First-principles data

Calculations on a 2D sheet of SnBiSbTe₄ with HSEsol (remark: doubtful) yield an EA of 4.4 eV.
With DFT (r2SCAN), we obtain for L12 NiPt₃ (remark: doubtful: it includes the strain energy of another functional's geometry) a formation enthalpy of -0.1 eV atom⁻¹.
With DFT-PBEsol, we obtain for Ti6GaSb (P-6m2) a near-Fermi-level density of states (DOS, window half-width ≈ 0.2 eV) of 1.022 states/eV per atom.
As measured, MoIr (Pmma) has a = 4.429, b = 2.752, c = 4.804 Å (diffraction, on the paper's own axes). With DFT (r2SCAN), we obtain for AuCd-type MoIr (uniaxial strain ∥ [010]: +1%) an a-axis lattice constant of 4.427 Å, a lattice constant b of 2.789 Å, a cell length c of 4.819 Å, a ρ_calc of 16.08 g/cm3, a ⟨dNN⟩ of 2.718 Å and a distance from molybdenum to the closest atom in its first coordination shell of 2.718 Å.
Calculations on HfZrTi₂S₈ (Pm, no. 6) ((001) biaxial strain, ε∥ = -3.6%, ε⊥ = 0) with DFT-PBEsol yield a total energy per atom referenced to zero strain of 31.56 meV/atom and a mean in-plane normal stress in the tension-positive convention of -8.352 GPa.
Calculations on Zn₂As₃I (C2/c, no. 15) (uniaxial strain ∥ [010]: -1.5%) with DFT-PBE yield an atomic volume of 24 Å³/atom.
With PET-OMat-S (machine-learned potential), we obtain for Cs₂LaYZn₂Te₆ (C2/m, no. 12) (uniaxial strain ∥ [001]: +2%) an atomic volume of 40 Å³/atom.
Calculations on BaCdF2Cl2 (R-3m) with DFT-PBEsol (remark: doubtful) yield a ⟨dNN⟩ of 2.469 Å, a cell length c of 20.19 Å and an average nearest-neighbor distance at the 2-coordinate Cd site of 2.372 Å.
As measured, NaI (Fm-3m) has a volume of 33.90 Å³/atom (diffraction). Calculations on NaI (Fm3̄m, no. 225) with PBE+D3(BJ) yield an atomic volume of 32 Å³/atom.
With rev-vdW-DF2, we obtain for SiC (P6̄m2, no. 187) a min. optical phonon freq. at Γ (imag. as negative) of 65.60 cm⁻¹.
With DFT-PBE, we obtain for InGa₃Sb₄ (P4̄3m, no. 215) an atomic volume of 32 Å³/atom.
In experiments on unstrained Ge2SSe (alloy, Pnma), the smallest direct gap is 1.38 eV (polarised absorption and photoreflectance). Calculations on Ge2SSe (Pmc21) (-1.5% biaxial strain in the (001) plane) with PBE0@PBE yield a calculated direct band gap of 2.066 eV.